DFT results

compound	space group	theory	average volume per atom [Å³/atom]	experimental value
SrH2	Fm-3m	MS2	16.8	SrH2 (Pnma): volume 14.93 Å³/atom (293 K, diffraction)
SnSi3	Cmcm	DFT (PBEsol)	23.3	-
Na3LiH8N4	C2	PET-OMAD-S (machine-learned potential)	10.5	-
GeSi4C5	R3m	GFN1-xTB (tight binding)	11.5	-
HfTiN	Cmmm	PET-MAD-S 1.6 (machine-learned potential)	13.8	-
TiCrSb2	P-3m1	PET-OMat-S (machine-learned potential)	21.3	-
FeCo2Pd2	C2/m	EAM (force field)	12.8	-
CaRbF3	Pm-3m	PBE+D3	18.3	volume 17.56 Å³/atom (diffraction)
lanthanum yttrium oxide (LaYO3)	P3m1	DFT (PBEsol)	14.6	-
TiMo2S4	C2/m	DFT-LDA	15.5	-
Ba5Sr3Zn4S12	Pm	DFT (PBE)	26.2	-
WSSe	R3m	CHGNet 0.3.0+D3(BJ) (machine-learned potential)	18.6	-
Sc2InGaAl2N6	Amm2	PET-MAD-S 1.6 (machine-learned potential)	10.3	-
fcc palladium	-	DFT (PBE)	15.2	volume 14.75 Å³/atom (diffraction)
silver chromium disulfide (AgCrS2)	R3m	DFT (PBE)	18.5	volume 18.11 Å³/atom (diffraction)
Ba2ZrTaO6	Fm-3m	r2SCAN meta-GGA	14.3	-
LaSi2NbO8	I-4m2	SevenNet-l3i5 (machine-learned potential)	12.1	-
NaHFCl	R3m	r2SCAN meta-GGA	17.8	-
LiH2N	Fddd	revPBE+D3(BJ)	7.2	LiH2N (I-4): volume 8.15 Å³/atom (diffraction)
LiLa2TaO6	P2_1/c	DFT (PBEsol)	12.7	-
YIn3N4	Cmmm	PET-OMat-S (machine-learned potential)	13.5	-
NiAu3	C2/m	PET-OMat-S (machine-learned potential)	16.3	-
Sn2SeS	P4/mmm	DFT-LDA	24.3	-
SnGeSi2O8	P1	SevenNet-0+D3(BJ) (machine-learned potential)	14.7	-
antimony(III) sulfide (Sb2S3)	R-3m	PBE+D3(BJ)	23.6	Sb2S3 (Pnma): volume 24.37 Å³/atom (diffraction)
MoReS2Se2	Cm	PBE+D3(BJ)	18.2	-
Cu3Sn	P6_3/mmc	DFT (PBEsol)	13.8	Cu3Sn (Cmcm): volume 14.29 Å³/atom (293 K, diffraction)
CdZnS2	R3m	r2SCAN meta-GGA	22.4	-
CdZn5S2O4	P3m1	SevenNet-0 (machine-learned potential)	15.6	-
Sb3GaSe3STe2	Cm	r²SCAN+D3(BJ)	27.6	-
TiCoGe	P-62m	DFT (PBEsol)	13.3	-
MgSnSi2O6	C2/c	DFT (PBEsol)	11.7	-